Simulation summary

cubic Laves phase NbCo₂, ε_biax = -1% in the (001) plane; GGA-PBE; volume 12.5 Å³ per atom [expt.: unstrained NbCo2 (Fd-3m): volume 12.95 Å³/atom (diffraction)]
W2SSe3 (P2/m), +1% biaxial strain in the (001) plane; TASK; calculated smallest direct gap 1.577 eV
La-Ga compound LaGa₂ (P6/mmm, no. 191); CHGNet 0.3.0 (machine-learned potential); lowest optical phonon at the zone centre (negative if imaginary) 30.62 cm⁻¹
palladium nickel silicide (PdNi₃Si₄) (Pm, no. 6), +2.4% strain applied along the [001] axis; GFN1-xTB (tight binding) (remark: doubtful: it relaxed to a cell whose proportions differ from the given one's by over 8%); energy relative to the unstrained cell 1.871 meV/atom; uniaxial stress, positive in tension 1.573 GPa
anticotunnite Na₂S; MACE-MPA-0+D3(BJ) (machine-learned potential); energy of formation -1.17 eV per atom [expt.: Na2S (Fm-3m): formation enthalpy -364.8 kJ/mol (298 K)]
Au1 C2 N2 Rb1 (R3̄, no. 148), ε_biax = +1.6% in the (0001) plane; revPBE; calculated smallest direct gap 3.796 eV
Bi1 Sb1 Se1 Te2 (Pm, no. 6), strained +1.5% in shear between [010] and [100]; PBE+D3(BJ); mean distance to the nearest neighbour 2.959 Å; shortest distance from Te to its first shell of neighbours 2.961 Å; longest distance from Te to its first shell of neighbours 3.150 Å
Al1 B2 N3 (Fmm2, no. 42), at 1 GPa; rev-vdW-DF2 (remark: doubtful); hole mass (harmonic mean over directions) 1.012 m_e
iron indium oxide (Fe₂InO₄) (R3̄m, no. 166); GGA-PBEsol; density of states within about 0.2 eV of the Fermi level 0.528 states/eV per atom; spin polarisation near the Fermi level -86.88 %; largest spin moment on one atom 3.812 μB
rock-salt NaCl, +1.5% strain applied along the [111] axis; PBE+D3 (remark: without LO-TO splitting); top optical phonon 149 cm⁻¹ [expt.: NaCl (Fm-3m): highest zone-centre phonon 164 cm⁻¹ (film, far-infrared transmission)]
nickel bromide (NiBr₂), sheet; WC; net moment 0.67 μB per atom
Mg1 Pb2 Se2 Te1 (P3̄m1, no. 164), +1.6% strain applied along the [0001] axis; GGA-PBEsol; lattice constant a 4.211 Å; lattice constant c 10.71 Å; density 7.312 g/cm³; mean distance to the nearest neighbour 2.965 Å; shortest distance from Pb to its first shell of neighbours 3.070 Å; longest distance from Pb to its first shell of neighbours 3.176 Å